SnSi4C3Ge2 (R3m), at 6 GPa by GFN1-xTB (tight binding) -> calculated band gap Eg 0.00 eV
BaAl₂TiO₆ (P4/mmm) by MACE-MPA-0 (machine-learned potential) -> elastic tensor component C44 64.65 GPa, ν_VRH 0.295, longitudinal sound speed in the polycrystalline material 7.311 km/s, vt (polycrystal) 3.940 km/s, Debye temperature ΘD from the average sound velocity 595.1 K
C11b WSi₂, under biaxial strain of -2.4% in the (001) plane by PBE -> density of states within about 0.2 eV of the Fermi energy 0.105 states/eV per atom, strain energy 26.30 meV/atom, mean in-plane stress (negative in compression) -13.31 GPa
TiSiO4 (P63mc), +1% biaxial strain in the (0001) plane by HSE06 -> calculated band gap Eg 5.72 eV
BaCaTi₂O₆ (P4/mmm), uniaxial [001] strain of -2% by PBE -> me* 0.59 m_e
Ga₅AlN₆ (R3) by HSE06@PBE -> calculated band gap Eg 3.56 eV
HfZrO₄ (P4̄m2) by GW (G0W0@LDA) -> calculated band gap Eg 6.13 eV
HfZr₂GeO₈ (Cm) by r2SCAN (remark: doubtful) -> mh* (harmonic average over directions) 7.774 m_e
cubic K2SiF6 (Fm-3m) by PET-OMat-S (machine-learned potential) -> V/N 15.6 Å³/atom [experimental value: volume 14.99 Å³/atom (diffraction)]
AsSbSe₃ (R3m) by r2SCAN (remark: doubtful: it includes the strain energy of another functional's geometry) -> enthalpy of formation -0.15 eV/atom
TiSi3O8 (P3) by r2SCAN (remark: doubtful) -> mh* (harmonic average over directions) 2.130 m_e
Cd3SeTe2 (P3m1), at 3 GPa by bond-order (force field) (remark: without LO-TO splitting) -> highest optical phonon frequency at Γ 231 1/cm